Formula	Symmetry	Case	measured	Method	Remark	Result
AsF5 (arsenic pentafluoride)	P6_3/mmc	scheme: MBD, parts: molecules	-	the tool for HSE06 with many-body dispersion	-	lattice energy (HSE06, no dispersion correction) 2.8 kJ mol⁻¹
KYZn4P4	P-3m1	-	-	hybrid DFT (HSE06)	-	calculated min. direct gap 1.83 eV
Ti3Cu2CdGa6	P4/mmm	-	-	vdW-DF-cx	-	formation energy -0.36 eV per atom
Ag8NbP7N16 (001)	P-4	-	-	DFT (r2SCAN)	perhaps lowered by a distortion	surface energy γ 1.81 J/m²
Nb2In4Al	P4/mbm	-	-	DFT (r2SCAN)	-	net magnetic moment μ 0.00 μ_B/atom
K2SrTeI2	Ibam	-	-	r²SCAN+rVV10	-	interband spacing to the next-higher band at the electron band edge 0.09 eV; smallest energy separation to the next band among states near the valence band maximum 0.06 eV; minimum eigenvalue of the hole effective-mass tensor 0.42 m_0; abs(E_v↑ − E_v↓) 0.00 eV; splitting between the top two valence bands at the VBM 0.18 eV
ScGaTe2Se	Pnma	-	-	DFT (r2SCAN)	-	net magnetic moment μ 0.00 μ_B/atom
Cu3Ga	Pmmn	-	-	DFT (r2SCAN)	-	V/N 12.1 Å^3/atom
CsBaMgF5	P4/nmm	-	-	r²SCAN+rVV10	-	calculated energy band gap 6.56 eV
SrWO4	P21/c	-	SrWO4 (I41/a): formation enthalpy -1639 kJ/mol (298 K, Barin's thermochemical tables)	DFT (r2SCAN)	-	formation energy -2.83 eV per atom
NiPt2	P-3m1	-	-	r²SCAN+rVV10	-	net magnetic moment μ 0.00 μ_B/atom
Nb3WIr2Pt6	Pmm2	-	-	DFT (PBEsol)	-	formation energy -0.61 eV per atom
TiW2Sn	P4/nmm	-	-	DFT (r2SCAN)	-	V/N 18.8 Å^3/atom
Hf3Hg4C2	P-3m1	-	-	DFT (r2SCAN)	-	formation energy -0.55 eV per atom
NaSrPaZrO6	Pc	-	-	derived from HSE06, and from the study of self-trapping (r²SCAN, with the carrier's self-interaction removed), with any spin-orbit correction	-	calculated electron polaron level relative to the valence band maximum, with any spin-orbit correction to E_g 3.24 eV
MnSiO3 (manganese metasilicate)	C2/c	-	-	r²SCAN+U	-	calculated min. direct gap 3.37 eV
BaSr2SiO5	I4/mcm	-	-	PBEsol ΔSCF, scaled to measurement	-	estimated lowest 4f→5d absorption energy of Ce³⁺ 2.90 eV
Zn4GeTe5	Imm2	-	-	r²SCAN+rVV10	-	formation energy -0.34 eV per atom
ZrOsB (10-10)	P-62m	-	-	DFT (r2SCAN)	-	surface energy γ 3.35 J/m²
RhAsSe	P2_1	Va_As^× center	-	r²SCAN+rVV10	-	change in net magnetic moment per vacancy 1 Bohr magnetons
CsLa2CuTeSe3	Cmcm	-	-	r²SCAN+rVV10	-	volumetric mass density 5.52 g cm⁻³; decomposition energy ΔE_d (compound minus competing phases) 8 meV atom⁻¹; E_coh per atom 4.75 eV per atom
YCo2B2	I4/mmm	(001) surface, no spin	-	DFT (r2SCAN)	-	vacuum work function 2.17 eV
NiIrSi	F-43m	-	-	DFT (r2SCAN)	-	net magnetic moment μ 0.00 μ_B/atom
Ca2Mg2As2Se	R-3m	-	-	DFT (r2SCAN)	-	net magnetic moment μ 0.00 μ_B/atom
BaCu2TiS4 (010)	Pbcm	-	-	HSE06, as a correction to r²SCAN+rVV10	-	E_vac − E_VBM (HSE06) 4.86 eV; EA (HSE06, most stable surface) 2.45 eV
Sr2P2S6	P2_1/c	-	-	r²SCAN+rVV10	-	V/N 23.6 Å^3/atom
RbK2VO4	Pnma	-	-	DFT (r2SCAN)	-	V/N 17.9 Å^3/atom
SbO(PO4)	P4/n	-	-	r²SCAN+rVV10	-	rigidity modulus 104 GPa; modulus of elasticity in tension 247 GPa
ZnGa2Se2S2	C2	-	-	derived from HSE06, and from the study of doping limits (r²SCAN+rVV10, against HSE06's band edges)	-	doping-limit window width 0.89 eV
Mg3VS4	R-3m	-	-	r²SCAN+rVV10	-	V/N 17.0 Å^3/atom
Fe5Te4	I4/m	-	-	DFT (r2SCAN)	-	volumetric mass density 7.22 g cm⁻³; decomposition energy ΔE_d (compound minus competing phases) 51 meV atom⁻¹; E_coh per atom 3.67 eV per atom; total density of states (TDOS) at E_F 0.37 per eV per atom
LiSbS2	Pnma	-	-	the RPA on parting layers (on PBEsol's orbitals, with r²SCAN+D4's spacing and relaxation)	-	E_exf (RPA) 46.3 meV/Å^2